DFT results

Crystal	Space group	Case	Method	Remark	E_form [eV atom⁻¹]	expt.
MnP-type PtGe	-	-	PBEsol	-	-0.52	formation enthalpy = -91 kJ/mol, or -0.47 eV per atom (by direct synthesis calorimetry)
TaWMo2S5Se3	Pm	-	r2SCAN+rVV10	doubtful: it includes the strain energy of another functional's geometry	-0.94	-
fluorite-type TiH₂	-	-	PBEsol	doubtful: it includes the strain energy of another functional's geometry	-0.59	formation enthalpy = -144.4 kJ/mol (powder, experimental value quoted from a compilation)
barium strontium ruthenium oxide BaSrRu₂O₆	#44	-	revPBE	doubtful: it includes the strain energy of another functional's geometry	-1.73	-
tantalum chromium niobium carbide TaCr₄NbC₆	#47	-	PET-OMat-S (machine-learned potential)	-	-0.03	-
ZrSiO4	F-43m	-	PBEsol	-	-3.05	ZrSiO4 (zircon, I41/amd): formation enthalpy = -2033.4 kJ/mol (298 K)
Ga₂AlSbAs₂	#44	-	PBE+D3(BJ)	doubtful: it includes the strain energy of another functional's geometry	-0.22	-
CrB	Cmcm	-	PBEsol	-	-0.57	formation enthalpy = -75.4 kJ/mol (orthorhombic)
KRbAl₂Ge₂O₈	#143	-	rSCAN	doubtful: it includes the strain energy of another functional's geometry	-2.44	-
SnPtS₂Se₂	#6	2D sheet, 1-layer slab	r2SCAN+rVV10	-	-0.42	-
SnGeSi2O8	P1	-	PBEsol	-	-2.19	-
GaAl5P5As	Cm	-	LDA	doubtful: it includes the strain energy of another functional's geometry	-0.57	-
MoReS₂Se₂	#8	2D sheet, 1-layer slab	rev-vdW-DF2	-	-0.48	-
palladium nickel silicide PdNiSi	#38	-	PBEsol	-	-0.63	-
LaScSi₂O₇	#5	-	r²SCAN	-	-3.48	-
gallium bismuth antimonide Ga₄BiSb₃	#107	-	PBE	-	0.03	-